Computed values

r2SCAN predicts that stannite SnCdCu₂Te₄ (+1.6% [001] uniaxial strain, lateral dimensions fixed) (remark: without LO-TO splitting) has a highest zone-center phonon of 183 cm-1. Measurements on unstrained SnCdCu2Te4 (I-42m) find a highest zone-centre phonon of 196 cm⁻¹ (powder, Raman).